According to r²SCAN, tysonite LaF3 (P-3c1, trigonal) has a V/N of 13.7 Å³ per atom. Experiment gives it a volume of 13.80 Å³/atom (diffraction).
According to HSE06, Cd2OS (I-42d, tetragonal) has a V/N of 20.3 Å³ per atom.
According to r2SCANh, stannite Cu2ZnGeS4 (I-42m) has a V/N of 18.5 Å³ per atom.
According to r²SCAN, Cr2C (Pnnm, orthorhombic) has a V/N of 10.6 Å³ per atom.
According to r²SCAN, Mn3NiP2 (Pmc21, orthorhombic) has a V/N of 12.7 Å³ per atom.
At the r²SCAN level, Ti4Ni4Si7 (I4/mmm, tetragonal) shows a V/N of 12.8 Å³ per atom.
At the r²SCAN level, rock-salt ScS (Fm-3m) shows a V/N of 17.7 Å³ per atom. Experimentally, it has a volume of 17.23 Å³/atom (diffraction).
At the r²SCAN level, Mn12Ge4N3 (P4/m, tetragonal) shows a V/N of 13.2 Å³ per atom.